## AuCu3Sn4 (space group P-3m1)
r2SCAN+rVV10 results
mean density of states in a window of roughly ±0.4 eV centred on EF: 0.293 states/eV per atom

## Sn2GeSiO8 (space group I-4), neutral antisite Ge on the Sn sublattice (Ge_Sn) (4-fold site), pure-element reservoirs, 24-atom supercell
DFT (LDA) results
remark: doubtful: it includes the strain energy of another functional's geometry
defect formation enthalpy ΔHf: 1.04 eV

## ilmenite-type magnesium metastannate (space group R-3), Cu atom occupying a Mg lattice site (Cu_Mg), 1 out of 8
DFT-PBEsol results
net μ_spin per cell: 1 Bohr magnetons
largest local magnetic moment (spin contribution): 0.628 Bohr magnetons

## half-Heusler HfNiSi, (1 1 0) slab, 10.1-Å-thick slab
DFT-PBE results
work function: 4.00 eV

## Ni2AlAs (space group Pmn21), -0.8% biaxial strain in the (001) plane, indexed on the ordered cell
DFT-PBE results
cell length a: 3.483 Å
unit-cell parameter b: 5.350 Å
c: 5.785 Å

## M'-yttrium orthotantalate
MACE-MPA-0 (machine-learned potential) results
cell volume per atom: 12.7 A^3/atom
observed: volume = 12.22 Å³/atom (diffraction)

## MgCdCaO3 (space group C2/m)
DFT-r2SCAN results
mass per unit volume: 4.387 g cm⁻³
average distance from each atom to its closest neighbor: 2.130 Å
cell length a: 11.41 Å
unit-cell parameter b: 3.755 Å
c: 7.949 Å
β angle of the conventional unit cell: 91.40 degrees

## KCaCO3F (space group P-6m2), neutral K vacancy, 28-atom cell, from the pure elements
DFT-PBE results
defect formation enthalpy ΔHf: 4.30 eV

## L12 AuCu3 (space group Pm-3m), (1 1 1) slab, 8.6-Å-thick slab
EAM (force field) results
surface energy σ: 1.31 J m-2

## NbTaS2Se2 (space group P3m1)
PBE+D3(BJ) results
cell length a: 3.365 Å
c: 12.27 Å

## SnSi5 (space group Imm2), (010) surface, 17.8 Å film, hydrogen-capped
DFT-r2SCAN results
ionization potential (IP): 4.37 eV

## trigonal dititanium carbide (space group R-3m)
DFT-PBE results
ΔEf: -0.69 eV per atom

## Sn2GeSe6 (space group R-3)
DFT (LDA) results
remark: doubtful: it includes the strain energy of another functional's geometry
ΔEf: -0.27 eV per atom

## ZnSiSb2 (space group R3m), (11-20) slab, 8.6-Å-thick slab
DFT-PBE results
ionization potential (IP): 4.55 eV

## rhombohedral YOF (space group R-3m)
DFT-PBE results
cell volume per atom: 13.5 A^3/atom
observed: volume = 13.10 Å³/atom (diffraction)

## SrCd2Sb2 (space group C2/m)
AM05 results
cell volume per atom: 29.5 A^3/atom
observed: SrCd2Sb2 (P-3m1): volume = 30.04 Å³/atom (diffraction)